Compound	Space group	System	expt.	Functional	Remark	Result
Ti2TaNi2Al11	P4mm, no. 99	(100)-plane biaxial strain: +2%	-	GGA-PBE	-	density of states N(E) averaged over approximately E_F ± 0.4 eV 0.420 states/eV per atom; strain energy 7.237 meV atom⁻¹; average in-plane stress (tensile positive) 3.879 GPa
MnFeCo6	P4/mmm, no. 123	-	-	GGA-PBEsol	doubtful	density of states N(E) averaged over approximately E_F ± 0.2 eV 1.484 states/eV per atom; DOS spin polarization near E_F -16.38 %; maximum site-projected spin moment 2.557 μ_B
spinel CdAl2O4	Fd-3m	+1.6% uniaxial strain along [001]	-	GGA-PBEsol	-	volume 10.6 Å3/atom
BiScAl2O6	I-42m	at 16 GPa	-	GGA-PBEsol	doubtful	orientationally averaged effective hole mass (harmonic average) 0.780 m_0
LaAg2	Imma, no. 74	(010)-plane biaxial strain: +3%	-	GGA-PBEsol	-	maximum first-shell La–neighbour separation r_max 3.469 Å; ε_⊥ (normal to the (010) plane) -4.154 %
face-centered cubic platinum	-	-	bulk modulus 278 GPa (compressibility)	LAK	-	compression modulus 209 GPa
TiTaNbRu3	Amm2, no. 38	(010)-plane biaxial strain: -2.4%	-	PET-OMAD-S (machine-learned potential)	-	strain energy 19.27 meV atom⁻¹; average in-plane stress (tensile positive) -9.079 GPa
Sr2RuPbO6	I4/m, no. 87	-	-	GGA-PBE	doubtful	density of states N(E) averaged over approximately E_F ± 0.2 eV 0.179 states/eV per atom; DOS spin polarization near E_F -9.87 %
NaCoTi3O8	Cm, no. 8	-	-	PBE+U	-	volume 11.4 Å3/atom
GeSe	-	sheet, -0.8% uniaxial strain in its plane, at right angles to a shortest lattice vector	-	LAK	-	calculated band-gap energy 2.63 eV
barium triselenide	P-42_1m, no. 113	biaxially strained by +2.25% in the (001) plane, cell otherwise fixed	unstrained BaSe3 (P-421m): smallest direct gap 1.7 eV (powder, optical absorption edge)	HSE06@PBE	-	calculated lowest direct bandgap 1.877 eV
9R lithium metal	-	uniaxial strain ε = +1% along [0001]	unstrained Li (R-3m): volume 21.06 Å³/atom (20 K, diffraction)	GGA-PBEsol	-	volume 20.2 Å3/atom
Mg2InAl3O8	Cm	-	-	SevenNet-0 (machine-learned potential)	-	volume 10.8 Å3/atom
BiSbSe2Te	-	sheet	-	HSE	doubtful	conduction band minimum below the vacuum level 4.56 eV
trigonal selenium	-	uniaxial strain ε = +1.5% along [11-20]	unstrained Se (P3221): smallest direct gap 1.95 eV (at an unstated temperature)	HSE06@PBE	-	calculated lowest direct bandgap 1.121 eV
Ni3Ag	Cmmm, no. 65	-	-	GGA-PBEsol	-	volume 12.0 Å3/atom
In2GaAlO6	R3, no. 146	uniaxial strain ε = -2.25% along [1-100]	-	GGA-PBEsol	doubtful	orientationally averaged effective hole mass (harmonic average) 1.572 m_0
Zr2MoSnTe8	P2/m, no. 10	-	-	WC	-	volume 29.1 Å3/atom
Re6PbGeC2	P4/mmm, no. 123	-	-	PET-OMat-S (machine-learned potential)	without LO-TO splitting	highest phonon wavenumber at q = 0 (without LO–TO splitting) 762 1/cm
MnNiZnSn	P4mm, no. 99	-	-	GGA-PBE	-	volume 15.1 Å3/atom
Ga4AlP4As	Imm2, no. 44	(001)-plane biaxial strain: -1.6%	-	GGA-PBEsol	-	CBM effective mass 0.35 m_0
ordered Si0.5Ge0.5	P2_1, no. 4	-	-	PET-OMat-S (machine-learned potential)	-	formation energy per atom 0.02 eV/atom
SnSb2S2Te2	-	sheet, biaxially strained in plane by +1%	-	GGA-PBE	-	min. optical phonon freq. at Γ (imag. as negative) 25.81 1/cm
BaZnAsF	P4/nmm, no. 129	uniaxial strain ε = -0.8% along [100]	-	PBE+D4	-	calculated lowest direct bandgap 0.336 eV
AlB3As4	Pmm2	-	-	rev-vdW-DF2	-	volume 19.8 Å3/atom
titanium orthosilicate	P-6m2, no. 187	-	-	r²SCAN	doubtful	CBM effective mass 6.56 m_0
In4AlAs2Sb3	R3m	-	-	GGA-PBE	-	a-axis lattice constant 4.508 Å; unit-cell edge length c 55.26 Å; density ρ 5.130 g/cm³; average nearest-neighbor distance ⟨d_NN⟩ 2.708 Å
RuCoNiSi6	P3m1	-	-	PET-OMat-S (machine-learned potential)	-	Voigt–Reuss–Hill shear modulus 39.73 GPa; Young's modulus (Voigt–Reuss–Hill average) 109.6 GPa; stiffness matrix element C11 194.4 GPa; stiffness matrix element C12 116.5 GPa; stiffness matrix element C13 131.3 GPa; stiffness matrix element C33 220.5 GPa
Ga2AlN3	P3m1, no. 156	-	-	optB88-vdW	-	volume 11.5 Å3/atom
GeSi2	P-3m1, no. 164	-	-	PET-OMat-S (machine-learned potential)	-	volume 21.4 Å3/atom
calcite-type ScBO3	R-3c	+3.6% biaxial strain in the (0001) plane, other dimensions held	-	MACE-MPA-0 (machine-learned potential)	-	strain energy 33.49 meV atom⁻¹; average in-plane stress (tensile positive) 13.17 GPa
Ta4SnSe10	R3m, no. 160	(0001)-plane biaxial strain: +2.4%	-	PBE+D3(BJ)	-	ε_⊥ (normal to the (0001) plane) -1.413 %